Calculated properties

| formula | space group | case | experiment | functional | remark | computed band gap [eV] |
|---|---|---|---|---|---|---|
| 1T-Te2Ti | No. 164 | +3% [1-100]/[0001] shear strain | unstrained Te2Ti (P-3m1): band gap = 0 eV (metallic, no gap) | HSE06+D3(BJ) | - | 0.0 |
| Cd2O3Sr | No. 164 | - | - | hybrid DFT (HSE06) | - | 2.0 |
| NbO3Sr | No. 127 | - | - | AM05 | - | 0.0 |
| LaN6W2Y | No. 38 | - | - | hybrid DFT (HSE06) | - | 2.1 |
| Sr2MgAlIn2 | P1 | - | - | hybrid DFT (HSE06) | - | 0.0 |
| AlAuSe2 | No. 84 | - | - | hybrid DFT (HSE06) | - | 3.7 |
| Ag2Ga2SeSTe2 | C2 | - | - | DFT (LDA) | - | 0.5 |
| Sb2Se2Te | No. 160 | - | - | r²SCANh | - | 0.7 |
| ordered In0.25Ga0.5Al0.25P | No. 111 | under biaxial strain of +1% in the (001) plane, other dimensions fixed | - | hybrid DFT (HSE06) | - | 2.1 |
| AuF6MgNa | No. 149 | - | - | hybrid DFT (HSE06) | doubtful: the cells may be in different spin or electronic states, so their differences needn't come from the stated change | 0.0 |
| C3N3TaTi5 | No. 99 | - | - | DFT (PBEsol) | - | 0.0 |
| CsMg2Cd2As3 | Pmmm | - | - | DFT (r2SCAN) | - | 1.1 |
| CuAu-type IrNb | - | under biaxial strain of +1.6% in the (110) plane, other dimensions fixed | unstrained IrNb (phase not stated): band gap = 0 eV (a metal, no gap) | DFT (r2SCAN) | - | 0.0 |
| Mg2O3Zn | No. 139 | at 8 GPa | - | HSE03 | - | 4.3 |
| wurtzite SeZn | - | -1.5% (10-10) biaxial strain | unstrained SeZn (wurtzite, P63mc): band gap = 2.8 eV (300 K, direct) | hybrid DFT (HSE06) | - | 2.5 |
| Sc2InN3 | Immm | +3% uniaxial strain along [100] | - | r²SCANh | - | 2.2 |
| Br2Cl4InLiNa2 | No. 1 | - | - | PBEsol+D3(BJ) | - | 3.3 |
| BaBiO6SrTa | No. 146 | - | - | AM05 | - | 2.6 |
| ordered Mg0.5Hg0.5S | No. 122 | - | - | DFT (LDA) | - | 1.1 |
| KNaMg2As2 | P4mm | - | - | hybrid DFT (HSE06) | - | 1.7 |
| HfAgZn | P-6m2 | - | - | MS0 | - | 0.0 |
| Ag2CoSn | No. 194 | using the Mg2CoSn cell parameters | - | DFT (r2SCAN) | - | 0.0 |
| AuLiMgZr | No. 216 | - | - | PBE0 | - | 1.2 |
| Mg2O4Ti | No. 164 | - | - | DD-r²SCANH | - | 7.6 |
| MgCdHgS3 | Imm2 | - | - | r²SCAN0 | - | 2.9 |
| ordered Mg0.6Hg0.4O | No. 12 | - | - | DFT (PBEsol) | - | 0.0 |
| wurtzite ZnS | P63mc | - | band gap = 3.91 eV (2H, 2 K, gap at Gamma) | EV93 | - | 2.9 |
| HfMoNb2Ge2 | I4mm | - | - | OFR2 | - | 0.0 |
| ordered Cd0.6Zn0.4Se0.6Te0.4 | No. 8 | - | - | DFT (LDA) | - | 0.2 |
| Rb2SrMgSb2 | P-4m2 | - | - | r²SCANh | - | 1.8 |
| Ba3In2O6 | No. 139 | +2% (110) biaxial strain | unstrained Ba3In2O6 (tetragonal, I4/mmm): band gap = 2.8 eV (powder) | M08-SO | - | 4.3 |
| Hg5MgSe4Te2 | No. 156 | +2% (0001) biaxial strain | - | LC-ωPBE | - | 4.2 |